alpha-As2Te3 [C2/m] by r2SCAN0 => average volume per atom 31.0 Å³/atom [observed: volume = 28.45 Å³/atom (diffraction)]
L10 AlTi by vdW-DF2 => average volume per atom 16.7 Å³/atom
antifluorite Be₂B by HSEsol => average volume per atom 7.8 Å³/atom [observed: volume = 8.49 Å³/atom (diffraction)]
LaOBr [P4/nmm, #129] by r2SCANh => average volume per atom 21.8 Å³/atom [observed: volume = 21.07 Å³/atom (diffraction)]
Co2TiSi [Fm-3m] by vdW-DF3-opt2 => average volume per atom 11.7 Å³/atom
SnP₂S₆ [R3, #146] by r2SCAN+D3 => average volume per atom 22.6 Å³/atom
Rh₃Nb [Pm-3m, #221] by DFT-PBEsol => average volume per atom 14.2 Å³/atom [observed: volume = 14.34 Å³/atom (diffraction)]
L12 Rh₃Ti by HSEsol => average volume per atom 13.4 Å³/atom [observed: volume = 13.96 Å³/atom (diffraction)]
BiTeI [P3m1, #156] by HSEsol => average volume per atom 37.5 Å³/atom
Lu₇CsS₁₁ [Cmce, #64] by RPBE => average volume per atom 26.7 Å³/atom [observed: volume = 25.13 Å³/atom (293 K, diffraction)]
catangasite (TaGa₃Ca₃Si₂O₁₄) by optB88-vdW => average volume per atom 12.5 Å³/atom [observed: volume = 12.34 Å³/atom (293 K, diffraction)]
InTlP₂Se₆ [P-1, #2] by HSEsol => average volume per atom 26.8 Å³/atom [observed: volume = 26.06 Å³/atom (175 K, diffraction)]
scheelite SrWO4 [I41/a] by PET-OMATPES (a learned potential that was trained on r2SCAN), at its own relaxed structure and not DFT's => average volume per atom 14.7 Å³/atom
perovskite TiYO₃ [Pnma, #62] by revPBE+D3 => average volume per atom 11.4 Å³/atom [observed: volume = 11.47 Å³/atom (127 K, diffraction)]
K₂Mn(SO₄)₂·2H₂O [P-1, #2] by revPBE (remark: it relaxed far from the starting structure) => average volume per atom 14.3 Å³/atom [observed: volume = 11.94 Å³/atom (diffraction)]
TiCoO₃ [R-3, #148] by r2SCANh => average volume per atom 10.2 Å³/atom [observed: volume = 10.31 Å³/atom (diffraction)]
Heusler-type Mn₃Si by vdW-DF3-opt2 => average volume per atom 10.9 Å³/atom [observed: volume = 11.67 Å³/atom (diffraction)]
In₄P₆S₁₈ [P2₁/c, #14] by DFT-PBE => average volume per atom 26.6 Å³/atom [observed: volume = 22.39 Å³/atom (diffraction)]
L21 AlMnCu₂ by BEEF-vdW => average volume per atom 13.4 Å³/atom [observed: volume = 13.17 Å³/atom (diffraction)]
Sr₂V₃O₁₈Se₅ [Pnma, #62] by PBE+U => average volume per atom 15.3 Å³/atom [observed: volume = 14.57 Å³/atom (293 K, diffraction)]
orthorhombic perovskite ScSmO₃ by PBE+D3 => average volume per atom 12.7 Å³/atom [observed: volume = 12.70 Å³/atom (diffraction)]
GaBa₂Se₄ [P2₁/c, #14] by rVV10 => average volume per atom 31.4 Å³/atom
Ni2P [P-62m] by vdW-DF3-opt2 => average volume per atom 11.0 Å³/atom [observed: volume = 11.17 Å³/atom (diffraction)]
TbVO4 [I41/amd] by PBE+D3 => average volume per atom 13.5 Å³/atom [observed: volume = 13.44 Å³/atom (diffraction)]